Computed values

crystal; symmetry; observed; functional; E_form [eV atom⁻¹]
Tl2TeI6; P21/c; -; OFR2; -0.40
Ni₂Mo₃O₈; P6₃mc; -; RPBE; -1.39
Sr₂CuO₂Br₂; I4/mmm; -; DFT (LDA); -2.15
rock-salt dysprosium monoarsenide; -; formation enthalpy -78.1 kcal/mol (NaCl structure); BEEF-vdW; -1.51
FeSi2; Cmce; formation enthalpy -81.2 kJ/mol (β); DFT-PBE; -0.44
BaCuSF; P4/nmm; -; revPBE+D3; -2.06
Heusler Co₂TiAl; Fm-3m; formation enthalpy -220 kJ/mol (powder, 298 K, high-temperature direct synthesis calorimetry); B3LYP; -0.65
tungsten tetraboride; P6₃/mmc; -; DFT (LDA); -0.27